Crystal, Space group, System, experimental value, Method, Remark, Result
Ag2AuCu5, Immm, -, -, EAM (force field), -, shear modulus (Hill average) 25.17 GPa; Young's modulus (Hill average) 70.49 GPa; highest zone-centre vibration of the computed cell 217.2 cm⁻¹; energy relative to the Cmmm order -9.981 meV/atom; Poisson's ratio (Hill average) 0.400; longitudinal speed of sound in a polycrystal 3.760 km/s
Co2NiRuSi2, P3m1, -, -, r2SCAN meta-GGA, -, density of states within about 0.2 eV of the Fermi level 0.657 states/eV per atom; spin polarisation near the Fermi level -28.89 %; largest spin moment on one atom 0.969 μB
Hf3TiN2, Amm2, +1% biaxial strain in the (001) plane, -, PET-OMAD-S (machine-learned potential), -, "energy relative to the unstrained cell 3.033 meV/atom; mean in-plane stress, positive in tension 3.573 GPa"
In3Ga4P4As3, R3m, -4.5% biaxial strain in the (0001) plane, -, HSE06 hybrid DFT, -, computed band gap 0.93 eV
C4H7I2NTe2, Cc, -, -, r2SCAN meta-GGA, doubtful, mean electron effective mass 2.61 m_e
Al4AsGa2Sb5, Cm, -, -, r2SCAN meta-GGA, -, mean distance from the Sb site to its 4 nearest neighbours 2.662 Å
As2SbSn4, Fmm2, -, -, HSE12s, -, computed band gap 0.00 eV
CaGaIn, P63/mmc, -, -, DFT (PBEsol), -, density of states within about 0.4 eV of the Fermi level 0.407 states/eV per atom
C2H4O2SSe, Pc, -, "volume = 11.87 Å³/atom (173 K, diffraction)", r²SCAN+D3(BJ), -, volume 11.5 Å³/atom
HfPtIn5, P4/mmm, -, -, PET-OMat-S (machine-learned potential), -, bulk modulus 76 GPa
Pd2Si5GeP4, P1, "-4.5% uniaxial strain along [010], other dimensions held", -, r2SCAN meta-GGA, -, computed smallest direct gap 1.114 eV
GeSi3, P-4m2, -, -, r2SCAN meta-GGA, -, density 3.147 g/cm³; mean distance to the nearest neighbour 2.370 Å; lattice constant a 3.883 Å; lattice constant c 5.490 Å; mean distance from the Ge site to its 4 nearest neighbours 2.394 Å
NiPdSr2Te4, C2/m, -, -, PET-OMat-S (machine-learned potential), -, volume 30.8 Å³/atom
BeCu2GeS4, Aem2, -, -, HSE06 hybrid DFT, -, volume 17.4 Å³/atom
MoS4W, -, 2D form, -, DFT-LDA, doubtful: it includes the strain energy of another functional's geometry, formation energy -1.01 eV/atom
C3H7SbO2, P-1, -, -, HSE06+D3, -, volume 12.3 Å³/atom